Formula  Space group  System  Method  Remark  Result  measured
CaCu3Ti4O12  Im-3  -  GGA-PBE  -  maximum local spin moment 0.556 μB  ordered moment = 1 μB (perovskite-like, powder, for Cu, neutron diffraction)
Ag2CoV2O7  P-42_1m, No. 113  -  r²SCAN  -  maximum local spin moment 2.630 μB  -
cubic perovskite BaRuO3  -  -  HSE  -  maximum local spin moment 1.356 μB  -
Ca2NiF6  Cmce, No. 64  -  PBE+U  -  maximum local spin moment 1.840 μB  -
MnCr2O4  F-43m, No. 216  (001)-plane biaxial strain: +2%  r²SCAN  -  maximum local spin moment 3.964 μB  -
Gd2O2Te  I4/mmm, No. 139  -  GGA-PBEsol  -  maximum local spin moment 6.890 μB  -
La2Ni7AlGe2  P2/m, No. 10  -  GGA-PBE  -  maximum local spin moment 0.000 μB  -
KMnF3  P4/mmm, No. 123  keeping the KFeF3 lattice  LDA (VWN)  -  maximum local spin moment 4.293 μB  unstrained KMnF3 (Pnma): ordered moment = 4.8 μB (for Mn, 10 K, neutron powder diffraction)
LiFeHf2O6  Pmm2  at 8 GPa  r²SCAN  -  maximum local spin moment 4.073 μB  -
MgVPCl  P4/mmm  -0.75% biaxial strain in the (001) plane  GGA-PBE  doubtful: differences from other cells or methods may come from unequal k-meshes, smearings or other settings  maximum local spin moment 2.385 μB  -
ScBi2FeO6  R3, No. 146  (0001)-plane biaxial strain: -2%  GGA-PBE  -  maximum local spin moment 3.927 μB; elastic strain energy 9.304 meV/atom; average in-plane stress (σxx + σyy)/2 (tensile > 0) -5.435 GPa  -
BaMn2Ge2O8  P-1, No. 2  -  r²SCAN  -  maximum local spin moment 3.700 μB  -
Li2ScCoF7  Imma  -  r²SCAN  -  maximum local spin moment 2.730 μB  -
FePS3  C2/m, No. 12  (001)-plane biaxial strain: +1.2%  rev-vdW-DF2  not the ground state  maximum local spin moment 3.131 μB; elastic strain energy 2.379 meV/atom; average in-plane stress (σxx + σyy)/2 (tensile > 0) 1.801 GPa  unstrained FePS3 (monoclinic layered, C2/m): ordered moment = 4.52 μB (single crystal, for Fe, 2 K, single-crystal neutron diffraction)
Gd2CdO4  I4/mmm  at 4 GPa  GGA-PBEsol  -  maximum local spin moment 6.776 μB  -
Nb3Ni4C7  Cmcm, No. 63  -  GGA-PBE  -  maximum local spin moment 0.000 μB  -
Rb2Mn5Sb4  Cmcm, No. 63  -  GGA-PBE  -  maximum local spin moment 3.870 μB  -
CoSn2As2O10  P2_1/c, No. 14  -  PBE+U  -  maximum local spin moment 2.730 μB  -
Mn3NiSn2O8  Imma, No. 74  -  PBE+U  -  maximum local spin moment 4.600 μB  -
Fe3GaO6  R3, No. 146  ε_biax = +1% in the (0001) plane, all other strains zero  GGA-PBE  -  maximum local spin moment 3.803 μB; elastic strain energy 2.483 meV/atom; average in-plane stress (σxx + σyy)/2 (tensile > 0) 4.282 GPa  -
Co3CuGa  P213  -  GGA-PBE  -  maximum local spin moment 1.390 μB  -
MgV3Mn4O12  R-3  -  r²SCAN  -  maximum local spin moment 4.210 μB  -
Sr2CoWS6  Fm-3m, No. 225  under 8 GPa  revTPSS  -  maximum local spin moment 0.885 μB  -
TaTiV2O8  Cm  -3% biaxial strain in the (001) plane, other dimensions held  GGA-PBEsol  -  maximum local spin moment 0.979 μB; average in-plane stress (σxx + σyy)/2 (tensile > 0) -16.32 GPa  -